Simulation summary

Crystal & Symmetry & Case & Theory & Remark & Result & measured \\
\hline
BaPtAs2O8 & C2/m & - & PBEsol & doubtful & hole mass (harmonic mean over directions) 2.323 m_e & - \\
B3 magnesium selenide & - & biaxially strained by +2.25% in the (111) plane & PBEsol & - & lowest optical phonon at the zone centre (negative if imaginary) 258.8 cm⁻¹; mean lattice thermal conductivity at 300 K 19.81 W/(m K); lattice thermal conductivity across the c axis at 300 K 20.35 W/(m K); lattice thermal conductivity along the c axis at 300 K 18.73 W/(m K); mean lattice thermal conductivity at 300 K with a single isotope of each element 21.34 W/(m K) & - \\
AgAlS2 & R-3m & - & r²SCAN & - & calculated smallest direct gap 2.576 eV & AgAlS2 (I-42d): band gap 3.13 eV (single crystal, room-temperature gap) \\
RbScO2 & P63/mmc & +1% uniaxial strain along [1-100] & CAM-B3LYP & - & volume 14.8 Å³ per atom & unstrained RbScO2 (P63/mmc): volume 14.63 Å³/atom (diffraction) \\
MgYSn2 & P4/mmm & - & SCAN & - & formation energy -0.58 eV per atom & - \\
Ca2TaNO3 & Cmcm & - & DD-r2SCANH & - & calculated band gap 2.65 eV & - \\
B2 cobalt monosilicide & - & - & r2SCAN+SOC & - & density of states within about 0.2 eV of the Fermi level 0.516 states/eV per atom; largest spin moment on one atom 0.939 μB; largest orbital moment on one atom, in size 0.017 μB; energy relative to the P213 structure 155.8 meV/atom & - \\
Y2TeH4 & R-3m & - & HSE06 & - & calculated smallest direct gap 2.162 eV; shear modulus (Hill average) 57.96 GPa; Young's modulus (Hill average) 139.5 GPa; elastic constant C11 169.7 GPa; elastic constant C12 39.23 GPa; elastic constant C13 28.41 GPa & - \\
BaRhGe3 & Fmm2 & - & PBEsol & - & density of states within about 0.4 eV of the Fermi level 0.426 states/eV per atom & - \\
SrCdOSe & P63mc & - & DD-RSH-CAM & - & calculated band gap 3.21 eV & - \\
NbTiN & P31m & - & MACE-MPA-0 (machine-learned potential) & - & formation energy -1.14 eV per atom & - \\
Ca2SnTe3 & Immm & - & r²SCAN & - & volume 32.7 Å³ per atom & - \\
RbK2OCl & P4/mbm & - & r²SCAN & - & mean electron effective mass 0.42 electron masses & - \\
AsSeCl & P3m1 & biaxially strained by -1.5% in the (0001) plane & rVV10 & - & energy relative to the unstrained cell 3.342 meV/atom; mean in-plane stress, positive in tension -1.480 GPa & - \\
ZnCdTe2 & Cm & - & rSCAN & doubtful: it includes the strain energy of another functional's geometry & formation energy -0.55 eV per atom & - \\
sodium tellurate (Na2TeO4) & I-42m & - & r2SCAN0+SOC & - & calculated smallest direct gap 6.033 eV & - \\